| formula | symmetry | case | theory | result | experiment |
|---|---|---|---|---|---|
| indium bismuth oxide (InBiO2) | P63/mmc | - | PBE | lattice constant a 3.592 Å; lattice constant c 14.14 Å; density 7.480 g/cm³; mean distance to the nearest neighbour 2.326 Å | - |
| zirconium tantalum carbide (ZrTa2C3) | P21/m | - | r2SCAN | lattice constant a 5.567 Å; lattice constant b 3.205 Å; lattice constant c 7.850 Å; density 11.60 g/cm³; mean distance to the nearest neighbour 2.244 Å; β of the conventional cell 90.12 ° | - |
| LaScO3 | P3m1 | at 6 GPa | PBEsol | lattice constant a 3.648 Å; lattice constant c 5.630 Å; density 5.935 g/cm³; mean distance to the nearest neighbour 2.164 Å; shortest distance from La to its first shell of neighbours 2.300 Å; longest distance from La to its first shell of neighbours 2.648 Å | LaScO3 (perovskite, Pnma) at ambient pressure: density = 5.786 g/cm³ (from unit-cell volume) |
| GeBi2Sb2Te7 | P-3m1 | - | rev-vdW-DF2 | lattice constant a 4.351 Å; lattice constant c 23.91 Å; density 6.893 g/cm³; mean distance to the nearest neighbour 3.060 Å; shortest distance from Ge to its first shell of neighbours 3.017 Å; longest distance from Ge to its first shell of neighbours 3.017 Å | - |
| Mn-Fe compound MnFe3 | R-3m | - | PBEsol | lattice constant a 7.888 Å; lattice constant c 2.389 Å; density 8.611 g/cm³; mean distance to the nearest neighbour 2.389 Å | - |
| Si5CGe4 | I-4m2 | +1% (001) biaxial strain | PBE | lattice constant a 3.814 Å; lattice constant c 26.71 Å; density 3.786 g/cm³; mean distance to the nearest neighbour 2.308 Å; shortest distance from Ge to its first shell of neighbours 2.379 Å; longest distance from Ge to its first shell of neighbours 2.387 Å | - |
| TaNb5N6 | P3m1 | - | r2SCAN | lattice constant a 3.169 Å; lattice constant c 18.08 Å; density 7.706 g/cm³; mean distance to the nearest neighbour 1.973 Å | - |
| SiBr4 | P21/c | at 1.5 GPa | r²SCAN+D3(BJ) | lattice constant a 9.622 Å; lattice constant b 6.428 Å; lattice constant c 9.701 Å; density 3.932 g/cm³; mean distance to the nearest neighbour 2.187 Å; shortest distance from Br to its first shell of neighbours 2.185 Å | SiBr4 (P21/c): a = 10.285, b = 6.763, c = 10.377 Å (single crystal, 271 K, single-crystal X-ray diffraction, on the paper's own axes); SiBr4 (cubic, Pa-3) at ambient pressure: density = 3.292 g/cm³ (194 K) |